First-principles data

Compound  Symmetry  Case  Theory  Remark  Volume per atom [Å³ per atom]  lab value
Cu7Ag  Fm-3m  -  GFN1-xTB (tight binding)  -  14.6  -
MgZn5S5Se  P3m1  -  DFT-r2SCAN  -  20.6  -
MnGa2Al6  P-62m  -2% strain applied along the [0001] axis  DFT-PBEsol  -  15.5  -
HfPdAgAl  P-42m  -  DFT-PBEsol  -  16.7  -
Zn3Sb2  P-3m1  -  MACE-MPA-0 (machine-learned potential)  -  22.9  -
LuNiGa5  P4/mmm  +4.5% biaxial strain in the (001) plane  PET-MAD-S 1.6 (machine-learned potential)  -  17.5  -
triclinic Mg2V2O7  -  -1% strain applied along the [010] axis  r2SCAN+rVV10  doubtful: the cell isn't fully relaxed  11.9  unstrained Mg2V2O7 (P-1): volume 12.13 Å³/atom (diffraction)
Ti2MoGe2Si4  C222  -0.75% isotropic strain within the (100) plane  DFT-PBEsol  -  14.0  -
BaBe2MgB2O6F2  P-3  -  DFT-PBEsol  -  10.0  -
C8H6Se2  P21/c  2 GPa  rVV10  -  10.8  -
VFe8  I4/mmm  +0.75% isotropic strain within the (001) plane  DFT-PBEsol  doubtful  11.1  -
Ti2PtNiSi2  R3m  -  DFT-PBEsol  -  15.3  -
Ga3AlSe3S  P3m1  +0.75% isotropic strain within the (0001) plane  rev-vdW-DF2  -  24.4  -
C2H10N2O5  P21212  -  r2SCAN+D3(BJ)  -  7.9  volume 8.27 Å³/atom (diffraction)
Cu3Al5  C2/m  8 GPa  DFT-r2SCAN  -  13.1  -
TaCuTe5  Cmcm  -  rVV10  -  28.7  -
K2SrMnV2O8  P-3m1  -  DFT-PBEsol  -  13.9  -
PdCo2Sn4  C2/m  -0.8% isotropic strain within the (100) plane  DFT-PBEsol  -  18.1  -
Pd5Zn3  Cmmm  -  PET-MAD-S 1.6 (machine-learned potential)  -  14.2  -
NbV4Au5  P4/mmm  -  DFT-r2SCAN  -  15.7  -
TiRh6Al5  Cmmm  -  optPBE-vdW  -  13.9  -
CrAs2  Pnn2  -  DFT-r2SCAN  -  17.7  -
HfZrW2C2N2  C2/m  -  DFT-r2SCAN  -  11.3  -
Fe3Sn  P63/mmc  -  HSEsol  doubtful  14.2  volume 13.98 Å³/atom (diffraction)
Pt4Ni3Ga  I4/mmm  -  DFT-PBEsol  -  13.2  -
Ir3RhCo6  P3m1  -  MACE-MPA-0 (machine-learned potential)  -  12.6  -
WMnGaC  P-6m2  -  DFT-r2SCAN  doubtful  12.4  -
LuGa2Al4P7  Imm2  0.5 GPa  DFT-r2SCAN  -  21.4  -
C8H6Te2  P21/c  -  HSE06+D3  -  14.0  -
C12H6Se6  C2/c  2 GPa  rVV10  -  13.5  C12H6Se6 (C2/c) at ambient pressure: volume 16.01 Å³/atom (295 K, diffraction)
TaAsTe  P4/nmm  -  DFT-r2SCAN  -  23.3  -
Nb11W  Immm  20 GPa  DFT-r2SCAN  -  16.2  -